Calculated properties

Formula  Symmetry  System  experiment  Theory  Remark  Result
SnGe4Pb7  P3m1  -  -  DFT-PBEsol  -  average DOS within approximately ±0.4 eV of the Fermi level 0.540 states/eV per atom
SrRhGa  P4/nmm, no. 129  (001) biaxial strain, ε = +1.5%  -  DFT-PBEsol  without LO-TO splitting  highest optical phonon frequency at Γ 223 1/cm
RuSi  Immm, no. 71  -  -  HISS  -  atomic volume 13 Å³/atom
Y2SiMoO8  I-4, no. 82  (001) biaxial strain, ε = +2.4%  -  r²SCAN+D3(BJ)-ATM  -  atomic volume 12 Å³/atom
Ti8CuAgZn2  I4/mmm  -  -  TM  doubtful: it includes the strain energy of another functional's geometry  E_mix (ref. Ti4AgZn and Ti4CuZn, both P4/mmm) 13.14 meV per atom
BeO2  Pa-3  -  -  DFT-PBEsol  -  frequency of the lowest Γ-point optical mode (negative values denote imaginary frequencies) 374.9 1/cm; direction-averaged optical dielectric constant 3.839; n_∞ (orientational average) 1.959; linear birefringence (e-ray index minus o-ray index) 0.000
Ba4Zn2Sb3P  Cm, no. 8  -  -  PET-MAD-S 1.6 (machine-learned potential)  -  frequency of the lowest Γ-point optical mode (negative values denote imaginary frequencies) 47.40 1/cm
CaReBr5Cl  P1  -  -  r²SCAN+rVV10  not the ground state; doubtful  hole effective mass m_h* harmonically averaged over directions 2.051 m₀
Y2SiSe  R-3m, no. 166  -  -  optB88-vdW  -  atomic volume 25 Å³/atom
LaLuNb2O8  Cm  +2% biaxial strain in the (001) plane  -  DFT-HSE06  -  calculated bandgap energy 4.2 eV
HgZn3S2Se2  Cmm2, no. 35  -  -  r²SCAN+D3(BJ)  doubtful: it includes the strain energy of another functional's geometry  ΔE_f -0.7 eV/atom
InGa5Te3Se3  Cm, no. 8  under uniaxial strain of -1% in the [010] direction  -  r²SCAN+D3(BJ)  without LO-TO splitting  highest optical phonon frequency at Γ 294 1/cm
BAl3P3As  Pm, no. 6  -  -  DFT-PBEsol  without LO-TO splitting  highest optical phonon frequency at Γ 622 1/cm
AlPS2Se2  C2, no. 5  -  -  DFT-r2SCAN  -  average of the 4 shortest interatomic distances from the Al site 2.342 Å
rhombohedral Bi  R-3m  +1.6% biaxial strain in the (11-20) plane  unstrained Bi (R-3m): volume 35.38 Å³/atom (diffraction)  DFT-r2SCAN  -  atomic volume 37 Å³/atom
KNaSb2O4  C2  -  -  TASK  doubtful  hole effective mass m_h* harmonically averaged over directions 1.772 m₀
rhombohedral Bi2Te3  R-3m, no. 166  pressure: 1.5 GPa  Bi2Te3 (R-3m) at ambient pressure: density 7.7 g/cm³ (300 K); Bi2Te3 (hexagonal, R-3m) at ambient pressure: a = 4.383, c = 30.487 Å  r²SCAN+D3(BJ)  -  unit-cell parameter a 4.353 Å; c-axis length 30.58 Å; density ρ 7.950 g cm⁻³; mean nearest-neighbour (NN) spacing 3.080 Å; shortest Te–X distance (X in the first shell) 3.043 Å; longest center-to-vertex distance in the Te coordination polyhedron 3.226 Å
CaMg7O8  P3m1, no. 156  -  -  DFT-r2SCAN  -  elastic stiffness c13 96.29 GPa; elastic stiffness c33 103.5 GPa; elastic stiffness c44 60.36 GPa; ν_VRH 0.342; polycrystalline P-wave velocity 7.569 km/s; shear sound speed (polycrystalline) 3.708 km/s
Cd2Zn2SeTe3  R3m, no. 160  -  -  DFT-HSE06  -  calculated lowest direct band-gap energy E_dir 1.061 eV; hole effective mass m_h* harmonically averaged over directions 0.266 m₀
K2HfF4BrCl  Cm, no. 8  -  -  DFT-r2SCAN  -  frequency of the lowest Γ-point optical mode (negative values denote imaginary frequencies) 34.10 1/cm; direction-averaged optical dielectric constant 2.370; n_∞ (orientational average) 1.539
Li2MgCdSb2  P-4m2, no. 115  -  -  revPBE0  -  calculated lowest direct band-gap energy E_dir 2.331 eV
NbAl2  P2/m  -  -  DFT-HSE06  -  calculated bandgap energy 0.0 eV
ScInZr2N4  Cmmm, no. 65  -  -  MACE-MPA-0 (machine-learned potential)  -  B_0 198 GPa
ScTiZr6Cu4  I4mm, no. 107  -  -  DFT-r2SCAN  -  atomic volume 19 Å³/atom